[PET-OMat-S (machine-learned potential)] Nb1 Ta5 (Cmmm) (remark: without LO-TO splitting): highest Γ-point phonon frequency = 180 cm-1
[SevenNet-l3i5 (machine-learned potential)] Be1 Mn1 O4 Zn2 (I-42m), fixed MgBeZn2O4 cell (remark: without LO-TO splitting): highest Γ-point phonon frequency = 654 cm-1
[PBEsol+D3(BJ)] ordered BeGeP0.5As1.5 (C2): directionally averaged hole effective mass (harmonic mean) = 0.215 m0
[HSE06] Mg1 O2 (Cmcm): calculated minimum direct band gap = 4.713 eV [experimental value: Mg1 O2 (Pa-3): optical gap 4.41 eV (nanostructure, UV-Vis absorption)]
[PBEsol] Ag (R-3m): phonon contribution to the basal-plane electrical resistivity at 300 K = 1.990 micro-ohm cm, c-axis ρe-ph at 300 K = 1.880 micro-ohm cm, electron-phonon coupling strength λ = 0.142, electronic mean free path ℓ at 300 K = 45.50 nm [experimental value: Ag (Fm-3m): resistivity 1.6 μΩ cm (bulk), resistivity 1.62 μΩ cm (300 K, conductivity), electron–phonon coupling constant 0.11 (tunnelling)]
[MS2] In1 K1 P2 S6 (Imm2): directionally averaged hole effective mass (harmonic mean) = 0.828 m0
[PET-OMat-S (machine-learned potential)] ordered Ti2P0.5As0.5Bi (P2/m) (remark: without LO-TO splitting): highest Γ-point phonon frequency = 414 cm-1
[SG4] Ag3 Zn2 (C2/m): atomic volume = 15.5 Å³ per atom
[PBEsol] TaRhNiMn (I-4m2) (remark: not the ground state): net magnetization = 0.69 Bohr magnetons per atom
[PBEsol] CdMg3ZnS2Te3 (Cm) (remark: doubtful): static dielectric constant κ = 9.3
[r2SCAN] Au1 Na1 (Fm-3m): atomic volume = 25.7 Å³ per atom
[PBEsol] Sc3CuO6 (P-1), +1.5% biaxial strain in the (010) plane (remark: doubtful): ε∞ (isotropic average) = 7.117, orientationally averaged refractive index in the long-wavelength limit = 2.668